Simulation summary

Hf2CoPt3Si4 in P-4m2, tetragonal, +3% (001) biaxial strain | DFT (PBE) | net magnetization: 0.10 Bohr magnetons per atom
YInN2 in P-3m1, trigonal, at 2 gigapascals | DFT (PBEsol) | lattice parameter a: 3.368 Å | unit-cell parameter c: 16.22 Å | theoretical density: 7.243 g/cc | average nearest-neighbor distance: 2.363 Å | minimum first-shell distance around In: 2.349 Å | largest In–ligand distance in the first coordination shell: 2.351 Å
ordered Al0.5Ga0.5P in Pmm2, orthorhombic | DFT (PBE) | atomic volume: 21.1 Å3/atom
Hf2SSeTe2 in P3m1, trigonal, ordering with P3m1 symmetry, 30% of pairs unlike | r2SCAN+rVV10 (remark: doubtful: it includes the strain energy of another functional's geometry) | energy per atom referenced to the P3m1-ordered phase with 20% unlike pairs: 6.557 meV atom⁻¹
Sr2ZrSnO6 in P4/mmm | PBE0@PBE | theoretical direct band gap: 5.122 eV
fcc palladium | DFT-LDA | atomic volume: 14.2 Å3/atom; vs experiment: volume = 14.75 Å³/atom (diffraction)
lithium gallium telluride in R3m, rhombohedral | rev-vdW-DF2 | lattice parameter a: 4.335 Å | unit-cell parameter c: 18.69 Å | theoretical density: 5.436 g/cc | average nearest-neighbor distance: 2.754 Å
silver indium sulfide in R-3m, rhombohedral | revTPSS | theoretical direct band gap: 0.327 eV; vs experiment: AgInS2 (chalcopyrite, I-42d): band gap = 1.9 eV (direct, at unspecified low temperature, electroreflectance)